Task: estimate the r2SCAN meta-GGA result for P substituting for N (site 1 of 5) in Ti3Cr3CN5 in P3m1 (1 in 20) (remark: not the ground state; doubtful: two programs disagree under PBEsol).
Answer: spin polarisation near the Fermi level 32.91 % and net spin moment of the cell 32.7 μB

Task: estimate the HSE06 hybrid DFT result for a neutral P vacancy (site 2 of 3) in La6P5S in C2/m (36-atom cell, from the pure elements) (remark: doubtful: it includes the strain energy of another functional's geometry).
Answer: defect formation energy 3.80 eV

Task: estimate the r2SCAN meta-GGA result for InAlAsSb in P3m1.
Answer: lattice constant a 4.331 Å and lattice constant c 7.113 Å

Task: estimate the r2SCAN meta-GGA result for a nitrogen-on-oxygen substitution in Cs2TeO2F4 in C2/m, #12 (1/8 substitution).
Answer: calculated widest gap near the Fermi level 1.544 eV and calculated gap between filled and empty levels 1.544 eV

Task: estimate the RS-DDH result for MgSnPAs in I212121.
Answer: calculated widest gap near the Fermi level 1.571 eV and calculated gap between filled and empty levels 1.571 eV

Task: estimate the GGA-PBEsol result for ordered In0.8Ga0.2As0.8Sb0.2(1 0 0) surface in Imm2, #44 (8.6 Å thick film).
Answer: electron affinity 4.08 eV

Q: What does r2SCAN+D3(BJ)-ATM give for a calcium-on-barium substitution in SrSi2-type barium disilicide (1/16 substitution)?
A: The substitution energy is 0.31 eV.

Q: What does r2SCAN meta-GGA give for a neutral missing lead atom (site 1 of 2) in Pb2CdSSe2 in Imm2, #44 (supercell of 30 atoms)?
A: The mean outward shift of the defect site's first shell of neighbours is 0.091 Å and the largest shift of a host atom is 0.256 Å.

Q: What does r2SCAN meta-GGA give for a fluorine-on-nitrogen substitution (next to 6 Hf) in ordered Hf1.5Zr0.5N in P-3m1, #164 (1/12 substitution) (remark: doubtful)?
A: The substitution energy is 0.50 eV.

Task: estimate the PBEsol+SOC result for fluorite protactinium dioxide.
Answer: density of states within about 0.4 eV of the Fermi level 0.822 states/eV per atom

Task: estimate the r2SCAN meta-GGA result for the (110) surface of Hf5NbRh4 in P4/mmm (9.3 Å film).
Answer: work function 4.09 eV

Q: What does GGA-PBEsol give for a neutral missing gallium atom (site 4 of 4) in ordered Ga0.8Al0.2P0.6As0.4 in Cm, #8 (supercell of 30 atoms)?
A: The calculated widest gap near the Fermi level is 1.241 eV and the calculated gap between filled and empty levels is 0.000 eV.

Task: estimate the TM result for YRhNiB2C(1 0 0) surface in I-4m2, #119 (3.6 Å thick film).
Answer: work function 4.06 eV

Task: estimate the HSEsol result for MnRhTe(1 1 0) surface in F-43m, #216 (4.3 Å thick film) (remark: doubtful).
Answer: work function 4.42 eV

Q: What does PET-OMat-S (machine-learned potential) give for Au4In2SnSb in Pmm2?
A: The energy of formation is -0.17 eV/atom.

Q: What does MS1 give for WRu3Si2 in P4/mmm, #123 (remark: doubtful: it includes the strain energy of another functional's geometry)?
A: The energy of formation is -0.45 eV/atom.

Q: What does rMS-RPBEl give for the (10-11) face of indium(III) telluride (In2Te3) in R-3c, #167 (12.2 Å thick film)?
A: The calculated band gap is 0.54 eV.
Measurements on bulk In2Te3 (α, F-43m) find a band gap of 1.1 eV (298 K).

Q: What does optB88-vdW give for a molybdenum-on-tungsten substitution (next to 2 S and 4 Se) in W3ReSSe7 in P1, #1 (1/6 substitution) (remark: doubtful: it includes the strain energy of another functional's geometry)?
A: The substitution energy is -0.43 eV.

Q: What does HSE06 hybrid DFT give for In5P2As3 in I-4m2?
A: The calculated band gap is 0.71 eV.
Experiment gives In5P2As3 (alloy, F-43m) a band gap of 0.79 eV (film, 77 K, photoluminescence).

Q: What does HSE06 hybrid DFT give for Fe4Pt3Ni in P4/mmm?
A: The density of states within about 0.2 eV of the Fermi level is 0.453 states/eV per atom, the spin polarisation near the Fermi level is -53.83 % and the largest spin moment on one atom is 3.417 μB.

Q: What does GGA-PBEsol give for SrCa2Au(1 1 0) surface in P4mm, #99 (8.0 Å thick film)?
A: The calculated band gap is 0.00 eV.

Task: estimate the r2SCAN meta-GGA result for a mercury-on-gallium substitution (site 2 of 2) in CdGa4O7 in C2/c, #15 (1/8 substitution).
Answer: net spin moment of the cell 1 μB and largest spin moment on one atom 0.483 μB

Q: What does GGA-PBEsol give for a neutral Pb vacancy (next to 2 S and 4 Se) in Pb5S2Se3 in Immm (30-atom cell, from the pure elements)?
A: The defect formation energy is 2.19 eV.

Q: What does r2SCAN meta-GGA give for a gold-on-aluminum substitution in titanium aluminum carbide 312 MAX phase (with 25% gold)?
A: The lattice constant a is 3.070 Å, the lattice constant c is 18.62 Å, the mean distance from the doped site to its 12 nearest neighbours is 2.973 Å and the change in volume per atom is -0.016 %.